Calculated properties

* Pd: r2SCAN volume 15.0 Å³/atom; vs experiment: volume 14.71 Å³/atom (diffraction)
* SnS$_{2}$ (No. 180): PBEsol calculated minimum vertical band gap 0.946 eV; vs experiment: SnS2 (CdI2 type, P-3m1): smallest direct gap 2.88 eV (single crystal, forbidden direct transitions, optical absorption)
* KLaRu$_{2}$O$_{6}$ (No. 44): MACE-MPA-0 (machine-learned potential) min. optical phonon freq. at Γ (imag. as negative) -58.07 cm-1
* CuVAsO6 (Cc): PBEsol largest single-site spin moment (m$_{max}$) 0.624 μ_B
* GaAl$_{5}$P$_{6}$ (No. 6), constrained to the GaAl$_{5}$As$_{6}$ lattice: PBEsol mean NN distance 2.458 Å, average P-site bond length (4 nearest neighbors) 2.459 Å
* CsCl-type ZrRu, (001)-plane biaxial strain: +1.2%: r2SCAN average DOS within approximately ±0.2 eV of the Fermi level 0.266 states/eV per atom, Fermi-surface average of v$_{F}$ 7.135 10⁵ m/s, E$_{strained}$ − E$_{unstrained}$ 6.207 meV/atom, avg. in-plane stress (+ = tension) 4.772 GPa
* HfZr$_{4}$S$_{5}$Se$_{5}$ (No. 156): PBE+D3(BJ) volume 22.9 Å³/atom
* Pb$_{2}$HfTiO$_{6}$ (No. 160): PBE+U (remark: doubtful) m$_{e}$* 1.31 m_0
* HfWSiGe (No. 47): PBE volume 16.6 Å³/atom
* HfSnTe4 (I-4), +1.2% biaxial strain in the (001) plane: PBE calculated minimum vertical band gap 0.624 eV
* YInN$_{2}$ (No. 166): PBE m$_{e}$* 0.17 m_0
* Sr$_{3}$Ru$_{2}$SnO$_{9}$ (No. 123), (110)-plane biaxial strain: +1%: PBE (remark: doubtful) average DOS within approximately ±0.4 eV of the Fermi level 0.319 states/eV per atom
* MgS (No. 186), (0001)-plane biaxial strain: -2%: PET-OMat-S (machine-learned potential) volume 22.5 Å³/atom; vs experiment: unstrained MgS (Fm-3m): volume 17.61 Å³/atom (diffraction)
* HfTiO$_{4}$ (No. 7), ε$_{biax}$ = -2.4% in the (001) plane, all other strains zero: PBE calculated minimum vertical band gap 3.144 eV
* CaMgGe (No. 216): r2SCAN B$_{0}$ 45 GPa
* InSb: PET-OMAD-S (machine-learned potential) volume 34.6 Å³/atom; vs experiment: volume 33.98 Å³/atom (diffraction)
* Mg2CuO3 (Immm): RPBE+D3 average DOS within approximately ±0.2 eV of the Fermi level 0.472 states/eV per atom, DOS spin polarization near E$_{F}$ -78.61 %, largest single-site spin moment (m$_{max}$) 0.593 μ_B
* Cs2PtC2 (P-3m1): MS2 volume 29.1 Å³/atom; vs experiment: volume 28.71 Å³/atom (diffraction)
* NaSbS$_{2}$ (No. 166): PBE calculated minimum vertical band gap 1.166 eV; vs experiment: NaSbS2 (alloy, Fm-3m): smallest direct gap 2.0 eV (film, optical absorption)
* Cd$_{2}$SnGeO$_{6}$ (No. 146), ε$_{biax}$ = +2.4% in the (0001) plane, all other strains zero: PBE avg. in-plane stress (+ = tension) 8.031 GPa
* Li$_{6}$SiMoO$_{8}$ (No. 6), (001)-plane biaxial strain: +3%: r2SCAN calculated minimum vertical band gap 3.032 eV
* YTaFe4 (P-6m2), spins ferromagnetic: PBE net magnetization 1.03 μB per atom
* InCuOTe (No. 25), constrained to the ScCuOTe lattice: PBE Fermi-surface average of v$_{F}$ 3.227 10⁵ m/s
* Ni$_{4}$SeTe$_{3}$ (No. 164), P-3m1-type order, 50% pairs of dissimilar atoms: PBE formation energy from the elements -0.19 eV atom⁻¹
* W$_{4}$Se$_{7}$S, 2D sheet: PBEsol (remark: doubtful) E$_{vac}$ − E$_{VBM}$ 5.12 eV
* Sr$_{2}$ZrHfO$_{6}$ (No. 225): PBEsol (remark: doubtful) hole effective mass (harmonic mean over directions) 1.250 m_0
* Sn$_{2}$GeSi (No. 115): PBEsol (remark: doubtful) G$_{H}$ 29.99 GPa, E$_{Hill}$ 76.52 GPa, elastic stiffness constant C$_{11}$ 101.8 GPa, elastic stiffness constant C$_{12}$ 25.25 GPa, elastic stiffness constant C$_{13}$ 42.73 GPa, elastic stiffness constant C$_{33}$ 86.45 GPa
* bismuthinite (Bi2S3) (Pnma): HSE06 calculated minimum vertical band gap 2.061 eV; vs experiment: Bi2S3 (Pnma): smallest direct gap 1.7 eV (electrodeposited film)
* LiV$_{2}$O$_{4}$ (No. 10): vdW-DF largest single-site spin moment (m$_{max}$) 1.550 μ_B, relative energy vs. the P21/m polymorph 4.85 meV/atom
* Fe$_{2}$CoMn (No. 166): LAK calculated E$_{g}$ 0.00 eV
* HfWO$_{5}$ (No. 107): PBEsol (remark: doubtful: it includes the strain energy of another functional's geometry) formation energy from the elements -2.56 eV atom⁻¹
* K2CuMnF6 (Fm-3m): PBE (remark: doubtful: it includes the strain energy of another functional's geometry) formation energy from the elements -2.53 eV atom⁻¹